Simulation summary

| Crystal | Symmetry | Case | Theory | Remark | Result | experiment |
|---|---|---|---|---|---|---|
| ordered Hf0.75Zr0.25O2 | Amm2 | +5.4% [010]/[100] shear strain | DFT-LDA | - | calculated minimum direct energy gap 3.979 eV | - |
| Sc4InAl3N8 | C2/m | - | PET-OMat-S (machine-learned potential) | - | bulk modulus 199 GPa | - |
| TaVSn2S6TeSe | P3m1 | +1.6% biaxial strain in the (0001) plane | rVV10 | - | D(E) averaged from about 0.4 eV below to about 0.4 eV above EF 0.423 states/eV per atom; spin polarization near the Fermi level 38.40 %; maximum local spin moment 1.192 Bohr magnetons; ΔE vs. the undeformed cell 4.896 meV per atom; mean in-plane stress σ∥ (positive = tensile) 2.006 GPa | - |
| pyrochlore lanthanum dititanate | Fd-3m | - | MS2 | - | calculated minimum direct energy gap 3.335 eV | La2Ti2O7 (layered perovskite, P21): band gap = 4.05 eV (powder, UV-Vis diffuse reflectance) |
| CdSc2Te4 | I-4 | -4.5% uniaxial strain along [001] | GGA-PBE | - | hole conductivity effective mass (directional harmonic mean) 1.792 mₑ; ΔE vs. the undeformed cell 2.591 meV per atom; uniaxial stress σ (positive in tension) -0.425 GPa | - |
| CaSnO2S | P4/mmm | - | GGA-PBE | - | bulk modulus 97 GPa | - |
| ordered HfS1.5Se0.5 | P3m1 | - | DFT-LDA | doubtful: it includes the strain energy of another functional's geometry | formation energy -1.60 eV per atom | - |
| Cd2HgTe3 | I-4m2 | (001) biaxial strain, ε = -2.4% | GGA-PBEsol | - | cell volume per atom 33.8 Å^3/atom | - |
| CaGa2ZrO6 | R32 | - | GGA-PBEsol | - | formation energy -2.54 eV per atom | - |
| TiNbO4 | I-4m2 | ε_[110] = -0.8%, uniaxial | r2SCAN meta-GGA | - | mean lateral strain ε_lat 0.345 % | - |
| NbPb2C2Sn | Imm2 | 3 GPa | r2SCAN meta-GGA | - | cell volume per atom 19.8 Å^3/atom | - |
| PbSn2Se3 | P-3m1 | -4.5% [0001] uniaxial strain, lateral dimensions fixed | GGA-PBEsol | without LO-TO splitting | highest optical phonon frequency at Γ 165 cm⁻¹ | - |